HSE03 gives La2LuScO6 (space group Pm) (on the lattice of La2LuYO6) a calculated min. direct gap of 5.306 eV.
HSE06@PBE gives orthorhombic Cs2SiP2 (space group #72) (-1.5% strain along the [010] axis, no transverse cell relaxation) a calculated band gap Eg of 2.07 eV.
PBE+D3(BJ) gives monoclinic HfZrS4 (space group #10) ((100) in-plane biaxial strain of +2%) a length of lattice vector a of 5.696 Å, a lattice constant b of 3.694 Å, a lattice constant c of 6.394 Å, a ρ of 4.911 g/cm^3, an average distance from each atom to its closest neighbor of 2.557 Å and a min. Hf–1NN distance of 2.553 Å.
PBE+D3 predicts that tetragonal Ge5SiN8 (space group #82) ((001) in-plane biaxial strain of +3%) has a calculated band gap Eg of 1.58 eV.
PBE+U predicts that monoclinic NaMnGe2O6 (space group #15) has a largest local spin magnetic moment μ_spin of 3.890 μB. Measurements on NaMnGe2O6 (C2/c) find an ordered moment of 1.92 μB (for Mn, 3 K, neutron powder diffraction).
GW (G0W0@PBE) gives tetragonal scandium niobate (space group #115) (at 2 GPa) a calculated band gap Eg of 2.91 eV. Experiment gives ScNbO4 (P2/c) an optical gap of 4.8 eV (from a fit with excitons, not a Tauc plot, at room temperature, by diffuse reflectance, on a powder).
optB86b-vdW gives tetragonal Pb2F2ClBr (space group #99) (uniaxial strain ∥ [100]: +1.5%) a CBM effective mass of 0.45 m_e.
DFT-PBEsol predicts that SnZnO2 (space group P3m1) (remark: doubtful: the gap is so narrow that the bands may be crossed or inverted) has a calculated min. direct gap of 0.568 eV.
DFT (r2SCAN) gives AuCu3-type YTl3 (space group #221) a Poisson's ratio (Hill) of 0.353, an aggregate compressional wave velocity VP of 2.660 km s⁻¹, an aggregate shear-wave velocity VS of 1.268 km s⁻¹ and a Debye temperature from elastic constants of 142.4 K.
PBE+D3(BJ) gives hexagonal W2TaReS8 (space group #187) (uniaxial strain ∥ [11-20]: -2%) a net spin moment of 0.05 μB per atom.
DFT (r2SCAN) predicts that PNb2VO10 (space group Pm) has a ρ of 3.718 g/cm^3, an average distance from each atom to its closest neighbor of 1.749 Å, a length of lattice vector a of 4.863 Å, a lattice constant b of 3.361 Å, a lattice constant c of 11.80 Å and a β angle of the conventional unit cell of 97.92 degrees.
PBE+D3(BJ) gives monoclinic VSn2S2Se4 (space group #8) ((001) in-plane biaxial strain of +2.25%) a DOS near EF (about ±0.2 eV) of 0.546 states/eV per atom, a degree of spin polarisation around EF of 60.67 %, a largest local spin magnetic moment μ_spin of 1.169 μB, a strain-induced change in total energy of 6.975 meV/atom and a direction-averaged in-plane stress σip (positive for tension) of 2.155 GPa.